Task: estimate the DFT-r2SCAN result for Sc6ZnTe2 in P-62m.
Answer: theoretical band gap 0.00 eV

In the lab, Cd0.8Zn0.2O (alloy, Fm-3m) shows an optical gap of 2.52 eV (film, Optical gap).
Q: What does DFT-HSE06 give for Cd₄ZnO₅ in R3m, #160?
A: The theoretical band gap is 1.08 eV.

Experimentally, Bi2Te3 (R-3m) has a band gap of 0.13 eV (rhombohedral tetradymite, earlier experiments).
Q: What does DFT-HSE06 give for rhombohedral dibismuth tritelluride?
A: The theoretical band gap is 0.85 eV.

Q: What does DFT-HSE06 give for Sc2SiTe4 in C2/m?
A: The theoretical band gap is 0.62 eV.

Measurements on ZnS (β, F-43m) find a band gap of 3.54 eV (300 K).
Task: estimate the HSE06+D3 result for 15R-zinc monosulfide.
Answer: theoretical band gap 3.51 eV

In experiments on CsCuZrS3 (Cmcm), the band gap is 1.42 eV (diffuse reflectance).
Task: estimate the DD-r2SCANH with spin-orbit coupling result for CsCuZrS₃ in Cmcm, #63.
Answer: theoretical band gap 1.74 eV

Q: What does DFT-HSE06 give for phosphorus nitride imide (PN₂H) in P2₁2₁2₁, #19?
A: The theoretical band gap is 6.20 eV.

Task: estimate the DFT-HSE06 result for orthorhombic barium diiodide.
Answer: theoretical band gap 4.16 eV

Q: What does DFT-HSE06 give for Bi₃Te₂Se in P-3m1, #164?
A: The theoretical band gap is 0.00 eV.

Q: What does DFT-r2SCAN give for Pd₂CuCd in I4/mmm, #139?
A: The theoretical band gap is 0.00 eV.

Q: What does DFT-HSE06 give for Na6Ca3U2O12 in C2?
A: The theoretical band gap is 3.79 eV.

Q: What does DFT-HSE06 give for Cs2Ce2Se5 in Cmce?
A: The theoretical band gap is 1.15 eV.

Q: What does DD-RSH-CAM with spin-orbit coupling give for silicon monoselenide (SiSe) in Pmna, #53?
A: The theoretical band gap is 1.56 eV.

Task: estimate the DFT-HSE06 result for SrAlSiN₃ in P2₁, #4.
Answer: theoretical band gap 4.61 eV

Task: estimate the DFT-HSE06 result for Ba₂ZnO₃ in C2/c, #15.
Answer: theoretical band gap 4.44 eV

Q: What does DFT-r2SCAN give for Pd2BiPo in P-6m2?
A: The theoretical band gap is 0.00 eV.